{"compound": "face-centered cubic Ni", "method": "PW91", "average DOS within approximately ±0.2 eV of the Fermi level [states/eV per atom]": 1.740, "mean carrier speed at the Fermi energy [10⁵ m/s]": 2.696, "spin polarization near the Fermi level [%]": -79.91, "highest spin magnetic moment among all atomic sites [μB]": 0.606, "experiment": "ordered moment 0.6 μB (fcc, for Ni, 0 K, neutron diffraction)"}
{"compound": "ordered MoS₀.₅Se₁.₅", "space_group": "P3m1", "system": "neutral sulfur self-interstitial, simulation box of 24 atoms", "method": "LDA", "theoretical maximum bandgap in the neighbourhood of the Fermi energy [eV]": 0.334, "theoretical ε(lowest unoccupied) − ε(highest occupied) [eV]": 0.334}
{"compound": "TiSnS₃Te", "space_group": "P3m1", "system": "neutral vacant titanium site, pure-element reservoirs, 24-atom supercell", "method": "PET-OMat-S (machine-learned potential)", "remark": "doubtful: it includes the strain energy of another functional's geometry", "energy of formation [eV]": 3.67}
{"compound": "Au2Cu2InSn3", "space_group": "P3m1", "method": "revPBE+D3(BJ)", "remark": "doubtful: it includes the strain energy of another functional's geometry", "mixing energy relative to AuCuSn₂ and AuCuIn₂ in the P3̄m1 structure [meV/atom]": -11.63}
{"compound": "TlVC2", "space_group": "R3m", "system": "neutral Tl vacancy, 28-atom cell, from the pure elements", "method": "MACE-MPA-0+D3(BJ) (machine-learned potential)", "remark": "doubtful: it relaxed to a cell whose proportions differ from the given one's by over 8%", "energy of formation [eV]": 1.05}
{"compound": "PdTe2", "space_group": "Pa-3", "system": "(001) surface, 6.6 Å film", "method": "LDA", "theoretical band gap Eg [eV]": 0.18, "experiment": "bulk PdTe2 (C6, P-3m1): band gap 0 eV (a metal, no gap)"}
{"compound": "NiCrO₄", "space_group": "Cmcm", "method": "WC", "highest spin magnetic moment among all atomic sites [μB]": 1.411}
{"compound": "MnBi", "space_group": "P6₃/mmc", "system": "(101̄0) facet, 3.7 Å thick layer", "method": "r2SCAN", "theoretical band gap Eg [eV]": 0.00, "experiment": "bulk MnBi (low-temperature phase, NiAs type, P63/mmc): band gap 0 eV (metallic, no gap)"}
{"compound": "3C-Ag", "system": "neutral vacancy, pure-element reservoirs, 27-atom supercell", "method": "PBE", "energy of formation [eV]": 0.88, "experiment": "Ag (fcc, Fm-3m): vacancy formation energy 1.06 eV (quenching)"}
{"compound": "In3GaP2Sb2", "space_group": "Fmm2", "method": "SevenNet-l3i5 (machine-learned potential)", "arithmetic mean of the Voigt and Reuss shear moduli [GPa]": 22.92, "Young's modulus E in the Hill approximation [GPa]": 59.22, "frequency of the highest optical mode at Γ in the computed cell [cm^-1]": 309.6, "mixing energy relative to Ga₂PSb and In₂PSb in the P4̄m2 structure [meV/atom]": -10.95}
{"compound": "ScInAl₂N₄", "space_group": "P2/m", "system": "neutral scandium on the aluminum site (site 1 of 2), pure-element reservoirs, 32-atom supercell", "method": "MS2", "remark": "doubtful: it includes the strain energy of another functional's geometry", "energy of formation [eV]": -1.02}
{"compound": "Sc₂GaN₃", "space_group": "P3̄m1", "system": "neutral vacant nitrogen site (next to 3 Ga and 3 Sc), 24-atom supercell under -0.5% (0001) biaxial strain ({111} of the parent cubic lattice), pure-element chemical potentials", "method": "PBE", "remark": "doubtful: it includes the strain energy of another functional's geometry", "energy of formation [eV]": 2.91}
{"compound": "VWSi₄", "space_group": "Cmmm", "method": "MACE-MPA-0 (machine-learned potential)", "cell volume per atom [A^3/atom]": 13.2}
{"compound": "In₂GaAl₃N₆", "space_group": "P3m1", "system": "neutral gallium on the indium site (site 1 of 2), simulation box of 36 atoms", "method": "PBE", "average outward displacement of the defect's nearest neighbors [angstrom]": -0.151, "maximum displacement of a host atom from its unrelaxed position [angstrom]": 0.178}
{"compound": "zircon (ZrSiO₄)", "system": "(110) facet, 9.3 Å thick layer", "method": "rigid-ion Morse (force field)", "specific surface energy [J m⁻²]": 2.27}
{"compound": "cristobalite-type BPO₄", "space_group": "I4̄", "system": "neutral vacant phosphorus site, simulation box of 30 atoms", "method": "r2SCAN", "maximum displacement of a host atom from its unrelaxed position [angstrom]": 0.833}
{"compound": "Mg₂AgAu", "space_group": "P4/mmm", "method": "r2SCAN", "cell volume per atom [A^3/atom]": 17.7}
{"compound": "zinc-blende GaSb", "system": "(110) facet, 8.6 Å thick layer", "method": "LAK", "VBM depth below vacuum [eV]": 4.66, "experiment": "ionisation energy 4.91 eV ((110) face)"}
{"compound": "Sc₃AlIn₂N₆", "space_group": "C2/m", "method": "MACE-MPA-0 (machine-learned potential)", "cell volume per atom [A^3/atom]": 11.4}
{"compound": "TaB", "system": "film, in (110) orientation,, thickness ≈ 11 Å", "method": "PBE", "average DOS within approximately ±0.2 eV of the Fermi level [states/eV per atom]": 0.538}
{"compound": "CdCl₂", "space_group": "R3̄m", "system": "2D sheet, 2-layer slab", "method": "HSE06@PBE", "theoretical minimum direct energy gap [eV]": 5.048, "experiment": "bulk CdCl2 (R-3m): band gap 6.4 eV (single crystal, near-normal-incidence reflectance)"}
{"compound": "jadeite (NaAlSi₂O₆)", "method": "RPBE", "theoretical maximum bandgap in the neighbourhood of the Fermi energy [eV]": 5.505, "theoretical ε(lowest unoccupied) − ε(highest occupied) [eV]": 5.505}
{"compound": "ordered In₀.₅Ga₀.₅S", "space_group": "P3̄m1", "system": "2D sheet, 2-layer slab", "method": "PBEsol+D3", "CBM depth below vacuum [eV]": 4.46}
{"compound": "In2GaN3", "space_group": "P3m1", "method": "HSE06", "theoretical maximum bandgap in the neighbourhood of the Fermi energy [eV]": 0.959, "theoretical ε(lowest unoccupied) − ε(highest occupied) [eV]": 0.959}